DFT results

HSE06+D3 predicts that Y2Mo4O15 (space group P21/c) (remark: D3 may have made this false) has a heat of formation of -2.41 eV/atom. Experimentally, BaSe (Fm-3m) has a volume of 35.94 Å³/atom (diffraction). r²SCAN+rVV10, at 300 K with vibrations predicts that NaCl-type BaSe has a volume per atom of 36.5 A^3/atom. As measured, Ag2O4W (phase not stated) has a formation enthalpy of -221.2 kcal/mol (298 K). rVV10 predicts that Ag2O4W (space group Pnn2, orthorhombic) has a heat of formation of -1.41 eV/atom. Measurements on PdS (P42/m) find a = 6.44, c = 6.64 Å (PdS type). revPBE+D3 gives tetragonal PdS a unit cell dimension a of 6.392 Å and a lattice constant c of 6.576 Å.